Nb3Tl (Pm-3n): theory against experiment

Band gap. Experiment gives 0 eV (A15, a metal, no gap). Calculations give 0.00 eV with PBEsol+DMFT, 0.00 eV with DFT-LDA, 0.00 eV with r2SCAN meta-GGA, 0.00 eV with SG4, 0.00 eV with PW91, 0.00 eV with GGA-PBEsol and 0.00 eV with HSE06 hybrid DFT.

Volume. Measurements give 18.58 Å³/atom (diffraction). Calculations give 19.28 Å³/atom with SevenNet-0 (machine-learned potential), 18.36 Å³/atom with GGA-PBEsol, 18.38 Å³/atom with SG4, 18.86 Å³/atom with r2SCAN meta-GGA and 18.4 Å³/atom with PET-OMAD-S (machine-learned potential).

Lattice constant a. Experiment gives 5.297 Å (diffraction). Calculations give 5.277 Å with GGA-PBEsol and 5.324 Å with r2SCAN meta-GGA.